{"formula": "Al2LaO6Y", "sg": "P4/mmm, #123", "xc": "MACE-MPA-0+D3(BJ) (machine-learned potential)", "bulk modulus B [GPa]": 200}
{"formula": "Ag7Ni", "sg": "Cmmm, #65", "xc": "EAM (force field)", "bulk modulus B [GPa]": 113}
{"formula": "WMoCo6", "sg": "P4/mmm", "xc": "SevenNet-0 (machine-learned potential)", "bulk modulus B [GPa]": 279}
{"formula": "rhombohedral GeSe", "sg": "R3m, #160", "xc": "DFT (PBEsol)", "bulk modulus B [GPa]": 51, "lab value": "GeSe (Pnma): bulk modulus 37.9 GPa"}